In experiments on BiOBr (P4/nmm), the band gap is 2.92 eV (experimental value quoted from Springer Materials).
Q: What does G₀W₀@PBE give for tetragonal BiOBr (P4/nmm) (on the r2SCAN+rVV10 structure)?
A: The calculated band gap is 3.4 eV.

Task: estimate the r2SCAN+U, corrected for spin-orbit coupling result for Mn3Ta2O8 (I41/a, #88).
Answer: formation energy -2.7 eV atom⁻¹

Q: What does r2SCAN+D4 give for Ca3ZrSi2O9 (P21/c, #14)?
A: The formation energy is -3.4 eV atom⁻¹.

Q: What does optB88-vdW give for LuNiSi3 (Cmmm, #65)?
A: The lattice parameter a is 3.915 Å, the lattice constant b is 20.858 Å and the c lattice constant is 3.910 Å.

Task: estimate the DFT (r2SCAN) result for Ca4Al6WO16 (I-43m).
Answer: elastic stiffness constant C33 114 GPa, elastic stiffness constant C44 56.5 GPa and elastic stiffness constant C66 56.5 GPa

As measured, Mo2C (Pbcn) has a = 4.731 Å (powder XRD, on the paper's own axes).
Task: estimate the hybrid DFT (HSE06) result for Mo2C (Pbcn).
Answer: lattice parameter a 4.741 Å, lattice constant b 5.986 Å and c lattice constant 5.144 Å

Q: What does PBE0 give for Pd(IO3)2 (Pbca)?
A: The formation energy is -0.2 eV atom⁻¹.

Measurements on BaSO4 (Pnma) find a bulk modulus of 55 GPa (295 K, Voigt-Reuss-Hill average of measured elastic constants).
Q: What does vdW-DF2 give for baryte (barium sulfate)?
A: The B0 is 54 GPa.

In experiments on CdS (P63mc), the band gap is 2.42 eV (wurtzite, at Γ).
Q: What does GLLB-SC give for wurtzite cadmium sulfide (geometry from r2SCAN plus rVV10 nonlocal correlation)?
A: The calculated Eg (direct) is 2.45 eV.

Task: estimate the revPBE result for GaMo4S8 (F-43m).
Answer: formation energy -0.7 eV atom⁻¹

In the lab, HfMn2 (P63/mmc) shows a volume of 14.79 Å³/atom (diffraction).
Task: estimate the revPBE result for C14 HfMn2 (P63/mmc, #194).
Answer: average volume per atom 15 Å³/atom

In experiments on ZnAs2 (P21/c), the volume is 23.29 Å³/atom (diffraction).
Task: estimate the DFT (r2SCAN) result for zinc diarsenide (P21/c, #14).
Answer: average volume per atom 23 Å³/atom

In the lab, LiZnN (F-43m) shows a band gap of 1.91 eV (at an unstated temperature).
Task: estimate the B3LYP result for half-Heusler lithium zinc nitride.
Answer: calculated band gap 2.1 eV

Task: estimate the r2SCAN+D3 result for filled skutterudite PrFe4P12.
Answer: formation energy -0.6 eV atom⁻¹

Measurements on Ca2Ge (P63mc) find a volume of 31.39 Å³/atom (diffraction).
Q: What does r2SCANh give for orthorhombic dicalcium germanide?
A: The average volume per atom is 28 Å³/atom.

Experimentally, RuO2 (Pa-3) has a bulk modulus of 399 GPa (cubic Pa-3).
Task: estimate the vdW-DF2 result for RuO2 (Pa-3).
Answer: B0 239 GPa

When InI (Cmcm) is measured, the volume is 37.35 Å³/atom (diffraction).
Q: What does revTPSS give for indium(I) iodide (Cmcm, #63)?
A: The average volume per atom is 36 Å³/atom.

Q: What does DFT (r2SCAN) give for PbVO3Cl (Pnma)?
A: The atomization energy per atom is 4.95 eV atom⁻¹.

Measurements on FeCO3 (R-3c) find an ordered moment of 5 μB (calcite type, for Fe, neutron diffraction).
Q: What does r2SCAN0 give for siderite (iron carbonate)?
A: The Fe spin moment is 3.53 μB.

When MgO (Fm-3m) is measured, the bulk modulus is 162.8 GPa (rock salt, single crystal, 300 K, Brillouin light scattering with XRD).
Q: What does rVV10 give for magnesium oxide?
A: The B0 is 153 GPa.

In the lab, ZrIr (Pm-3m) shows a volume of 18.26 Å³/atom (diffraction).
Task: estimate the B3LYP result for B2 ZrIr.
Answer: average volume per atom 18 Å³/atom

When LiBaB9O15 (R-3c) is measured, the volume is 11.43 Å³/atom (diffraction).
Task: estimate the optB86b-vdW result for LiBaB9O15 (R-3c, #167).
Answer: average volume per atom 12 Å³/atom

Experiment gives CsMnBr3 (P63/mmc) a volume of 32.76 Å³/atom (diffraction).
Q: What does RPBE give for cesium manganese bromide (P63/mmc, #194)?
A: The average volume per atom is 39 Å³/atom.

Experiment gives CoGa3 (P42/mnm) a formation enthalpy of -118 kJ/mol, or -0.305 eV per atom (give or take 0.023, by high-temperature direct synthesis calorimetry).
Task: estimate the revPBE+D3 result for CoGa3 (P42/mnm, #136).
Answer: formation energy -0.3 eV atom⁻¹